DFT results

- W2Mo2S7Te (P3m1, #156): PET-OMAD-S+D3(BJ) (machine-learned potential) E_form -0.9 eV/atom
- Ba2TiSnO6 (P4/mmm, #123), +2% uniaxial strain along [100]: TPSS calculated smallest valence-to-conduction band gap at the same k-point 2.923 eV
- SiC4 (R3m, #160), +1% biaxial strain in the (0001) plane: DFT-PBE unit-cell edge length a 2.805 angstrom, c lattice constant 34.12 angstrom, mass density 3.264 g/cm³, ⟨dNN⟩ 1.622 angstrom, shortest C nearest-neighbour distance 1.527 angstrom, maximum distance from C to its first-shell neighbors 1.858 angstrom
- Zr3GeO8 (P2/m, #10): MACE-MPA-0 (machine-learned potential) E_form -3.0 eV/atom
- wurtzite InSb (P63mc, #186): DFT-PBE VRH shear modulus G 18.82 GPa, Hill-averaged Young's modulus 48.26 GPa, C11 64.00 GPa, C12 26.33 GPa, C13 19.26 GPa, C33 74.43 GPa [measured: InSb (F-43m): shear modulus = 22.1 GPa (isotropic average of measured elastic constants); InSb (zincblende, F-43m): Young's modulus = 61.9 GPa (isotropic polycrystal average)]
- Sr3MgNb2O9 (P-3m1, #164), on the lattice of Ba3MgNb2O9: SevenNet-l3i5 (machine-learned potential) minimum optical phonon frequency ω_min at the Γ point (imaginary modes negative) -61.24 cm⁻¹
- ZrSiC2 (P63mc, #186): SCAN V/N 13 Å^3/atom
- corundum-type Ti2O3 (R-3c), +3% biaxial strain in the (0001) plane, other dimensions held: WC (remark: doubtful) density of states N(E) averaged over approximately EF ± 0.2 eV 0.377 states/eV per atom
- Ga5AlAs6 (P3m1, #156): PET-OMAD-S (machine-learned potential) V/N 23 Å^3/atom
- Sc3Ga2AlN6 (P3m1, #156): DFT-PBE me* 0.27 m₀
- TiMo (Pm-3m): DFT-r2SCAN calculated E_gap 0.0 eV
- PdS2, two-dimensional structure: MACE-MPA-0 (machine-learned potential) mean 2D Young's modulus 67.54 N/m
- Pt2Ga (P-62m, #189): PET-OMat-S (machine-learned potential) V/N 15 Å^3/atom [measured: Pt2Ga (Pmma): volume = 14.67 Å³/atom (diffraction)]
- NaAgO (I4/mmm, #139), started as I-4m2: DFT-PBEsol mass density 4.801 g/cm³, ⟨dNN⟩ 2.141 angstrom, unit-cell edge length a 9.360 angstrom, c lattice constant 4.638 angstrom, d_min(Ag–any atom) 2.044 angstrom [measured: a = 9.52, c = 4.617 Å]
- CoNiSi4 (R-3m, #166), -1.5% uniaxial strain along [0001]: DFT (LDA) density of states N(E) averaged over approximately EF ± 0.2 eV 0.173 states/eV per atom, strain energy Es 2.813 meV/atom, applied uniaxial stress (σ > 0 for tension) -4.642 GPa
- Cd2SnZnO4 (Pm, #6), +1.2% biaxial strain in the (001) plane: r2SCAN+D3(BJ) unit-cell edge length a 5.881 angstrom, b 3.461 angstrom, c lattice constant 5.810 angstrom, mass density 6.648 g/cm³, ⟨dNN⟩ 2.054 angstrom, shortest Zn nearest-neighbour distance 1.928 angstrom
- wurtzite AlSb: HSE06@PBE calculated E_gap 1.6 eV [measured: AlSb (phase not stated): band gap = 1.6 eV (indirect, conduction minimum at X)]
- GaAlPBi (Pmm2): DFT-PBE VRH shear modulus G 29.43 GPa, Hill-averaged Young's modulus 74.37 GPa, polycrystalline longitudinal sound velocity 4.168 km s⁻¹, polycrystalline shear wave velocity 2.361 km s⁻¹, θD from elastic constants 262.3 K
- Nb2AsP3 (Cm, #8), -2.25% uniaxial strain along [001], other dimensions held: DFT-PBE strain energy Es 7.723 meV/atom, applied uniaxial stress (σ > 0 for tension) -6.548 GPa
- CaB2SnO6 (R-3), at 12 GPa: DFT-PBE calculated E_gap 4.4 eV
- Ba3NBi (Pm-3m, #221): PET-OMAD-S (machine-learned potential) V/N 33 Å^3/atom
- FeAu2Ni (P4/mmm, #123): PET-OMat-S (machine-learned potential) (remark: not the ground state) VRH shear modulus G 35.47 GPa, Hill-averaged Young's modulus 98.55 GPa, C11 196.0 GPa, C12 111.3 GPa, C13 140.5 GPa, C33 159.3 GPa
- Hf2ZrSiO8 (I-4m2, #119), +0.75% biaxial strain in the (001) plane: DFT-r2SCAN calculated E_gap 4.8 eV
- CaSn2ZnO4 (P4mm, #99), at 2 GPa: r2SCAN+rVV10 unit-cell edge length a 3.904 angstrom, c lattice constant 7.508 angstrom, mass density 5.904 g/cm³, ⟨dNN⟩ 2.121 angstrom